Simulation summary

[SCAN] cubic OsGe (P213): calculated minimum vertical band gap = 0.588 eV
[DFT-r2SCAN] orthorhombic MgZn3Se3Te (Amm2), -1.5% biaxial strain in the (001) plane: calculated minimum vertical band gap = 1.698 eV
[RS-DDH] Y2ScInN4 (Cmmm), -3% uniaxial strain along [010]: calculated minimum vertical band gap = 1.504 eV
[evGW0@r²SCAN] rhombohedral rubidium iodate (R3m): calculated minimum vertical band gap = 5.106 eV [experiment: band gap = 4.0 eV (powder)]
[revPBE0] rhombohedral MgLu2GeO6 (R3), +2.4% biaxial strain in the (0001) plane, other dimensions held: calculated minimum vertical band gap = 6.263 eV
[DFT-HSE06] BaTeI (Immm): calculated minimum vertical band gap = 1.950 eV
[DFT-PBEsol] cubic InB3N4 (P-43m), at 3 GPa: calculated minimum vertical band gap = 3.408 eV
[HISS+SOC] tetragonal Mg2ZnN2 (I4/mmm): calculated minimum vertical band gap = 1.817 eV